evGW0@r²SCAN gives monoclinic C₁₂H₆N₂O₂S₂ (P2₁/c, monoclinic) (at a pressure of 6 GPa) a calculated smallest direct gap of 2.062 eV.
hybrid DFT (HSE06) predicts that monoclinic ZnCd₃S₄ (Pm, monoclinic) has a calculated smallest direct gap of 2.363 eV and a median energy of the optical transitions of 7.270 eV.
hybrid DFT (HSE06) gives monoclinic ZnPbHg₄S₂Se₄ (Cm, monoclinic) a calculated smallest direct gap of 1.448 eV.
hybrid DFT (HSE06) gives tetragonal Li₂InBS₄ (I4̄, tetragonal) a calculated smallest direct gap of 4.189 eV.
HISS predicts that C2H3N5O2 (P212121) has a calculated smallest direct gap of 5.594 eV.
DFT (PBEsol) gives trigonal SnSb₄Te₇ (P3̄m1, trigonal) (remark: doubtful: the gap is so narrow that the bands may be crossed or inverted) a calculated smallest direct gap of 0.131 eV.
M06-2X predicts that orthorhombic CaAu₂GeS₂Se₂ (P2₁2₁2, orthorhombic) has a calculated smallest direct gap of 4.334 eV.
DD-r²SCANH predicts that CdSnO3 (R-3c) (-1% biaxial strain in the (0001) plane) has a calculated smallest direct gap of 3.240 eV and a median energy of the optical transitions of 10.94 eV. When unstrained CdSnO3 (Pnma) is measured, the optical gap is 3.0 eV (at an unstated temperature).
DFT (PBEsol) gives orthorhombic Ba₃SrNi₄O₈ (Imm2, orthorhombic) (-0.5% strain applied along the [001] axis) a calculated smallest direct gap of 0.360 eV.
hybrid DFT (HSE06) gives rhombohedral Tl₃SeO₃F₃ (R3, rhombohedral) (fixed Tl₃TeO₃F₃ cell) a calculated smallest direct gap of 3.744 eV and a median energy of the optical transitions of 8.176 eV.
hybrid DFT (HSE06) gives rhombohedral In₃Ga₂P₂As₃ (R3m, rhombohedral) a calculated smallest direct gap of 0.658 eV.
hybrid DFT (HSE06) predicts that ε-indium sulphide (-1% strain applied along the [112̄0] axis) has a calculated smallest direct gap of 1.711 eV, an energy relative to the unstrained cell of 0.596 meV/atom and a uniaxial stress, positive in tension of -0.833 GPa. Experiment gives unstrained In2S3 (β, I41/amd) a smallest direct gap of 2.0 eV (300 K, optical).
DFT (PBEsol) gives Si3As4 (P-43m) (-1.5% uniaxial strain along [111]) a calculated smallest direct gap of 0.359 eV.
hybrid DFT (HSE06) gives orthorhombic In₆AlPSb₆ (Imm2, orthorhombic) (fixed Ga₆AlPSb₆ cell) a calculated smallest direct gap of 0.504 eV.
TASK predicts that 1T-PtS2 (P-3m1) (+6.75% shear strain between [11-20] and [0001]) has a calculated smallest direct gap of 1.165 eV.
DFT (PBEsol) predicts that monoclinic Be₂Zn₃Se₃Te₂ (Cm, monoclinic) has a calculated smallest direct gap of 1.662 eV.
evGW@r²SCAN gives tetragonal barium lithium orthosilicate (I4̄2m, tetragonal) (-2% biaxial strain parallel to (100)) a calculated smallest direct gap of 7.984 eV and a median energy of the optical transitions of 14.43 eV.
LC-ωPBE gives hexagonal aluminium oxide (P6₃/mmc, hexagonal) a calculated smallest direct gap of 11.95 eV, a shear modulus (Hill average) of 126.1 GPa, a Young's modulus (Hill average) of 322.4 GPa, an elastic constant C11 of 415.2 GPa, an elastic constant C12 of 238.7 GPa and an elastic constant C13 of 114.1 GPa. In the lab, Al2O3 (R-3c) shows a band gap of 8.8 eV. In the lab, Al2O3 (corundum, R-3c) shows a shear modulus of 163 GPa (polycrystal, 298 K). In the lab, Al2O3 (phase not stated) shows a Young's modulus of 390 GPa (filament).
r²SCAN+D3(BJ) predicts that triclinic C₁₆H₄F₆P₂O₂ (P1̄, triclinic) has a calculated smallest direct gap of 1.662 eV.
HSE06+D3 predicts that hexagonal LaFCl₂ (P6₃/mmc, hexagonal) (-0.8% biaxial strain parallel to (0001)) has a calculated smallest direct gap of 6.051 eV, an energy relative to the unstrained cell of 1.768 meV/atom and a mean in-plane stress, positive in tension of -1.301 GPa.
rev-vdW-DF2 gives monoclinic HgN₆ (P2₁/c, monoclinic) (-1.5% biaxial strain parallel to (100)) a calculated smallest direct gap of 2.444 eV.
hybrid DFT (HSE06) predicts that K2PbF2I4 (I4/mmm) has a calculated smallest direct gap of 1.257 eV and a hole mass (harmonic mean over directions) of 0.811 m_e.
GW (G0W0@HSE06) gives monoclinic BaSrO₄ (C2/m, monoclinic) (at a pressure of 12 GPa) a calculated smallest direct gap of 5.055 eV and a median energy of the optical transitions of 13.14 eV.
hybrid DFT (HSE06) predicts that rock salt strontia (Fm3̄m, cubic) has a calculated smallest direct gap of 4.879 eV. In the lab, it shows a smallest direct gap of 5.79 eV (NaCl structure, 2 K, at X).
DD-r²SCANH predicts that triclinic C₆H₇FO₃ (P1, triclinic) has a calculated smallest direct gap of 9.487 eV.
HSE06+D3 gives C10H10F6ClN2P (C2/m) a calculated smallest direct gap of 5.487 eV.
DFT-LDA gives trigonal Ga₈Se₅S₃ (P3m1, trigonal) (at a pressure of 2 GPa) a calculated smallest direct gap of 0.877 eV.
vdW-DF-cx predicts that rhombohedral Ca₄ZnS₅ (R3̄m, rhombohedral) (fixed Ca₄ZnSe₅ cell) has a calculated smallest direct gap of 2.205 eV.
r²SCAN+D3(BJ) gives rhombohedral Zn₃InAlSe₆ (R3, rhombohedral) (+1.5% biaxial strain parallel to (0001)) a calculated smallest direct gap of 1.735 eV.
hybrid DFT (HSE06) predicts that monoclinic Bi₂GaSbTe₆ (Pm, monoclinic) (remark: doubtful) has a calculated smallest direct gap of 0.804 eV.
DFT (PBEsol) predicts that CoPSe (P21/c) (remark: doubtful: the gap is so narrow that the bands may be crossed or inverted) has a calculated smallest direct gap of 0.613 eV.
sX-LDA predicts that KTlCdSnS4 (I222) has a calculated smallest direct gap of 3.044 eV.